triclinic BiAgP$_2$S$_6$ [P$\bar{1}$] by r²SCAN0 → calculated least direct gap 3.15 eV; vs experiment: band gap 1.7 eV (powder, 295 K, diffuse reflectance)
KCN [Pmmn] by DFT-PBE → bulk modulus 15 GPa; vs experiment: KCN (cubic, Fm-3m): bulk modulus 14.3 GPa (single crystal, 298 K, derived from single-crystal elastic constants)
α-SnS [Pnma] by PBE0 → calculated band gap 1.9 eV; vs experiment: band gap 1.05 eV (alpha-SnS, orthorhombic Pnma)
orthorhombic NiB [Cmcm] by MACE-MPA-0 (a learned potential that was trained on PBE), at its own relaxed structure and not DFT's → formation energy -0.2 eV/atom; vs experiment: formation enthalpy -46 kJ/mol (quoted from thermochemical reference data)
tetragonal MnNa$_2$Ge$_2$Se$_6$ [I4/mcm] by rev-vdW-DF2 (remark: in its own antiferromagnetic order) → net magnetic moment 0.0 μB/atom
α-B$_6$O by B3LYP → formation energy -0.8 eV/atom
cubic Ni [Fm$\bar{3}$m] by rVV10 → bulk modulus 200 GPa; vs experiment: bulk modulus 190 GPa (polycrystal, 300 K)
tetragonal ZrO$_2$, geometry optimized with r2SCAN by DFT-HSE06 (remark: on the structure from r²SCAN, of the electrons alone, at long wavelengths) → refractive index 2.18, birefringence 0.110; vs experiment: ZrO2 (baddeleyite, P21/c): size of the birefringence 0.07 (single crystal, at 589 nm); ZrO2 (tetragonal, P42/nmc): refractive index 2.05 (film, visible region, approximate)
C40 CrSi2 [P6222] by vdW-DF-cx → lattice constant a 4.384 Å, lattice constant c 6.337 Å; vs experiment: a = 4.428, c = 6.363 Å (hexagonal)
h-MnHoO$_3$ by DFT-r2SCAN → volume 12 Å³/atom; vs experiment: volume 12.43 Å³/atom (diffraction)
trigonal ZrLi$_2$F$_6$ by B3LYP → calculated least direct gap 9.29 eV
orthorhombic LuLa$_3$Se$_6$ [Pnnm] by DFT-PBE → calculated least direct gap 0.47 eV; vs experiment: band gap 1.26 eV (powder, diffuse reflectance)
AlGdO$_3$ perovskite by vdW-DF3-opt2 (remark: in its own antiferromagnetic order) → net magnetic moment 0.0 μB/atom
monoclinic CdK$_3$B$_5$O$_{10}$ [P2$_1$/c], geometry optimized with r2SCAN by r²SCAN0 → calculated least direct gap 6.78 eV
Ni3B [Pnma] by revPBE → volume 10 Å³/atom; vs experiment: volume 9.48 Å³/atom (293 K, diffraction)
Cs2MgSn3Se8 [P212121] by DFT-PBEsol → volume 33 Å³/atom; vs experiment: volume 33.29 Å³/atom (293 K, diffraction)